the zinc phosphide ZnP$_2$ (space group Pna2$_1$, No. 33) was studied in HSE06, where its volume equals 20 Å³ per atom. When ZnP2 (P41212) is measured, the volume is 19.99 Å³/atom (diffraction).

CoAgSn$_2$ intermetallic (space group P$\bar{3}$m1, No. 164) was studied in LDA, where its volume equals 18 Å³ per atom.

Pb$_2$HgSSe$_2$ (space group P3m1, No. 156) was studied in r2SCAN+SOC, where its volume equals 34 Å³ per atom.

SrMgCu$_2$Zn$_2$ intermetallic (space group P$\bar{3}$m1, No. 164) was studied in PET-OMAD-S (machine-learned potential), where its volume equals 19 Å³ per atom.

MgMnGe (space group P4/nmm) was studied in PBEsol, where its volume equals 16 Å³ per atom. In experiments on it, the volume is 17.14 Å³/atom (diffraction).

Rb$_3$K$_3$Te$_2$F$_2$ (space group Fmmm, No. 69) was studied in PET-MAD-S 1.6 (machine-learned potential), where its volume equals 31 Å³ per atom.

B1 NaBr (under 3 GPa) was studied in PET-OMat-S+D3(BJ) (machine-learned potential), where its volume equals 23 Å³ per atom. Experimentally, NaBr (Fm-3m) at ambient pressure has a volume of 26.64 Å³/atom (diffraction).

Hg$_2$STe (space group P3m1, No. 156) was studied in r2SCAN, where its volume equals 31 Å³ per atom.

SrMgAg intermetallic (space group P4/nmm, No. 129) was studied in vdW-DF3-opt2, where its volume equals 28 Å³ per atom.

Within LDA, TiRhAs (space group F-43m) is found to have a volume of 16 Å³ per atom. Experimentally, TiRhAs (Pnma) has a volume of 14.88 Å³/atom (diffraction).

the molybdenum nitride Mo$_4$N$_3$ (space group I4/mmm, No. 139) was studied in GAM, where its volume equals 11 Å³ per atom.

the cadmium tin zinc telluride CdSnZn$_2$Te$_4$ (space group I$\bar{4}$, No. 82) (uniaxial strain ε = +0.75% along [001]) was studied in r2SCAN, where its volume equals 34 Å³ per atom.

the barium beryllium arsenide Ba$_3$Be$_2$As$_4$ (space group C2/m, No. 12) was studied in r2SCAN, where its volume equals 27 Å³ per atom.

NbRhPtAg (space group I-4m2) was studied in r2SCAN+SOC, where its volume equals 16 Å³ per atom.

Within PBEsol, FeCo2In4 (space group I4/mmm) (remark: doubtful) is found to have a volume of 17 Å³ per atom.

Within r2SCAN, Ba$_6$ZrSe$_6$S$_2$ (space group I4/mmm, No. 139) is found to have a volume of 36 Å³ per atom.